Calculated properties

Formula & Space group & Case & Theory & Remark & Result & measured \\
\hline
C14 HfOs2 & - & -0.75% [11-20] uniaxial strain & PBE & - & density of states N(E) averaged over approximately EF ± 0.4 eV 0.887 states/eV per atom; E_strained − E_unstrained 0.882 meV atom⁻¹; uniaxial stress (+ tensile, − compressive) -2.232 GPa & - \\
NbZr3O8 & R-3m & at 7.5 gigapascals & PBEsol & doubtful & density of states N(E) averaged over approximately EF ± 0.4 eV 0.315 states/eV per atom & - \\
HfZr2NbO8 & P-4m2 & +1% uniaxial strain along [100] & PBEsol & doubtful & density of states N(E) averaged over approximately EF ± 0.4 eV 0.252 states/eV per atom & - \\
Cr2As & P4/nmm & biaxially strained by +2% in the (001) plane, cell otherwise fixed & PBEsol & doubtful & density of states N(E) averaged over approximately EF ± 0.4 eV 0.941 states/eV per atom; maximum local spin moment 1.931 μ_B & unstrained Cr2As (P4/nmm): ordered moment 1.34 μB (for Cr, neutron diffraction) \\
Ag2GeO3 (silver metagermanate) & Cmc2_1 & - & revTPSS & doubtful & density of states N(E) averaged over approximately EF ± 0.4 eV 0.063 states/eV per atom & - \\
Nb3WO8 & Immm & -1.5% strain along [010], no Poisson relaxation & PBEsol & - & density of states N(E) averaged over approximately EF ± 0.4 eV 0.454 states/eV per atom; E_strained − E_unstrained 5.409 meV atom⁻¹; uniaxial stress (+ tensile, − compressive) -9.657 GPa & - \\
CoNiSi4 & R-3m & - & PBE & - & density of states N(E) averaged over approximately EF ± 0.4 eV 0.203 states/eV per atom & - \\
HfMn2 & P6_3/mmc & - & PBE & - & density of states N(E) averaged over approximately EF ± 0.4 eV 1.258 states/eV per atom & - \\
ordered Sn0.25Si0.75 & P3m1 & - & rev-vdW-DF2 & - & density of states N(E) averaged over approximately EF ± 0.4 eV 0.159 states/eV per atom & - \\
TaSiC2 & P3m1 & - & RPBE & - & density of states N(E) averaged over approximately EF ± 0.4 eV 0.301 states/eV per atom & - \\
Ba2LaCu3O7 (La-123) & Pmmm & under biaxial strain of -3% in the (001) plane & r²SCAN & - & density of states N(E) averaged over approximately EF ± 0.4 eV 0.242 states/eV per atom; mean in-plane stress σ∥ (positive = tensile) -9.581 GPa & - \\
NbMnB2 & Amm2 & collinear AFM, moments changing sign from one (001) plane to the next & PBE & - & density of states N(E) averaged over approximately EF ± 0.4 eV 0.549 states/eV per atom; maximum local spin moment 1.980 μ_B; energy referenced to the solution from a ferromagnetic initial guess 17.71 meV per Mn atom & - \\